{"compound": "zinc-blende CdTe", "space_group": "F-43m", "system": "+0.8% uniaxial strain along [110]", "method": "PBEsol+D3", "volume [Å³ per atom]": 32.9, "experiment": "unstrained CdTe (F-43m): volume 34.01 Å³/atom (diffraction)"}
{"compound": "Ag", "space_group": "Fm-3m", "system": "+1.5% biaxial strain in the (001) plane, other dimensions held", "method": "r2SCAN", "phonon-limited resistivity at 300 K [μΩ cm]": 2.0, "experiment": "unstrained Ag (Fm-3m): resistivity 1.6 μΩ cm (300 K)"}
{"compound": "ordered Mg0.5Zn0.5O", "space_group": "P-6m2", "system": "uniaxial strain ε = +2% along [1-100]", "method": "rigid-ion Morse (force field)", "lowest optical phonon at the zone centre (negative if imaginary) [cm⁻¹]": 215.7}
{"compound": "wurtzite BP", "method": "PBEsol", "hole mass (harmonic mean over directions) [m_e]": 0.363, "shear modulus (Hill average) [GPa]": 163.7, "Young's modulus (Hill average) [GPa]": 371.8, "elastic constant C11 [GPa]": 412.7, "elastic constant C12 [GPa]": 63.33, "experiment": "BP (F-43m): shear modulus 136 GPa, Young's modulus 324 GPa"}
{"compound": "Zr2Ga", "space_group": "I4/mcm", "method": "WC", "density of states within about 0.2 eV of the Fermi level [states/eV per atom]": 0.924}
{"compound": "marcasite-type FeSe2", "space_group": "Pnnm", "system": "at 4 GPa", "method": "PBEsol", "lattice constant a [Å]": 4.679, "lattice constant b [Å]": 5.647, "lattice constant c [Å]": 3.518, "density [g/cm³]": 7.638, "mean distance to the nearest neighbour [Å]": 2.308, "shortest distance from Fe to its first shell of neighbours [Å]": 2.308, "experiment": "FeSe2 (Pnnm): a = 4.801, b = 5.787, c = 3.586 Å (single crystal, on the paper's own axes); FeSe2 (ferroselite, Pnnm) at ambient pressure: density 7.07 g/cm³ (calculated from unit cell, X-ray density)"}
{"compound": "CoAuAl2", "space_group": "Fm-3m", "method": "PBEsol", "lowest optical phonon at the zone centre (negative if imaginary) [cm⁻¹]": 108.0}
{"compound": "zinc-blende GaP", "space_group": "F-43m", "method": "HSE06@PBE", "calculated band gap [eV]": 2.26, "experiment": "band gap 2.25 eV (p-type)"}
{"compound": "hexagonal close-packed Pb", "method": "PBE", "density of states within about 0.2 eV of the Fermi level [states/eV per atom]": 0.579, "mean Fermi velocity [10⁵ m/s]": 9.906}
{"compound": "HfNbTiN3", "space_group": "I4mm", "method": "vdW-DF-cx", "remark": "doubtful: it includes the strain energy of another functional's geometry", "formation energy [eV per atom]": -1.95}
{"compound": "NiCuAl2", "space_group": "P4/mmm", "method": "LDA", "elastic Debye temperature [K]": 501.9}
{"compound": "beta-HgS", "space_group": "F-43m", "method": "PBEsol", "shear modulus (Hill average) [GPa]": 15.55, "Young's modulus (Hill average) [GPa]": 42.95, "elastic constant C11 [GPa]": 70.88, "elastic constant C12 [GPa]": 54.82, "elastic constant C44 [GPa]": 24.16, "Poisson's ratio (Hill average)": 0.381, "experiment": "C11 81.3 GPa (cubic), C12 62.2 GPa (cubic), C44 26.4 GPa (β, 300 K)"}
{"compound": "Heusler ZrPd2Al", "space_group": "Fm-3m", "method": "PBEsol", "volume [Å³ per atom]": 16.3}
{"compound": "B2 IrAl", "space_group": "Pm-3m", "system": "ε_biax = -1% in the (001) plane", "method": "PBEsol", "volume [Å³ per atom]": 13.3}
{"compound": "Ga2AlN3", "space_group": "I-4m2", "method": "PBEsol", "electron effective mass [electron masses]": 0.21}
{"compound": "zinc-blende SiC", "system": "ε_biax = +1.5% in the (110) plane", "method": "EDIP (force field)", "energy relative to the unstrained cell [meV/atom]": 7.096, "mean in-plane stress, positive in tension [GPa]": 7.194}
{"compound": "B2 CoAl", "space_group": "Pm-3m", "system": "at 9 GPa", "method": "LDA", "density of states within about 0.2 eV of the Fermi level [states/eV per atom]": 0.355, "mean Fermi velocity [10⁵ m/s]": 3.236}
{"compound": "antifluorite Li2Se", "system": "uniaxial strain ε = +1% along [111]", "method": "PBEsol", "lattice constant a [Å]": 5.966, "density [g/cm³]": 2.904, "mean distance to the nearest neighbour [Å]": 2.579, "shortest distance from Se to its first shell of neighbours [Å]": 2.579, "longest distance from Se to its first shell of neighbours [Å]": 2.598, "mean transverse strain [%]": -0.178, "experiment": "unstrained Li2Se (Fm-3m): a = 6.017 Å (295 K); unstrained Li2Se (fluorite, Fm-3m): density 2.83 g/cm³ (X-ray)"}
{"compound": "alpha-Ge", "method": "PBE", "volume [Å³ per atom]": 23.9, "experiment": "volume 22.64 Å³/atom (298 K, diffraction)"}
{"compound": "ZrTi2B6", "space_group": "R-3m", "method": "PBEsol", "density [g/cm³]": 5.155, "mean distance to the nearest neighbour [Å]": 1.979, "lattice constant a [Å]": 5.315, "lattice constant c [Å]": 9.946, "mean distance from Ti to its 12 nearest neighbours [Å]": 2.424, "mean distance from Zr to its 12 nearest neighbours [Å]": 2.432}
{"compound": "MoSi2-type Ti2Pd", "space_group": "I4/mmm", "system": "ε_biax = +1.5% in the (001) plane", "method": "PBEsol", "density of states within about 0.2 eV of the Fermi level [states/eV per atom]": 0.617, "mean Fermi velocity [10⁵ m/s]": 4.226, "Drude plasma energy (mean over directions) [eV]": 4.505, "Drude plasma energy (in the basal plane) [eV]": 4.788, "Drude plasma energy (along c) [eV]": 3.877, "resistivity times mean free path, ρλ (mean over directions) [10⁻¹⁶ Ω m²]": 11.24}
{"compound": "ZnTe", "space_group": "F-43m", "method": "LDA", "volume [Å³ per atom]": 26.6, "experiment": "volume 28.08 Å³/atom (diffraction)"}
{"compound": "cubic BAs", "system": "uniaxial strain ε = -2.25% along [110]", "method": "optB88-vdW", "energy relative to the unstrained cell [meV/atom]": 6.735, "uniaxial stress, positive in tension [GPa]": -6.929}
{"compound": "KTcS4", "space_group": "I41/a", "method": "PBEsol", "remark": "doubtful", "mean electronic relative permittivity": 9.574, "long-wavelength refractive index (mean over directions)": 3.094}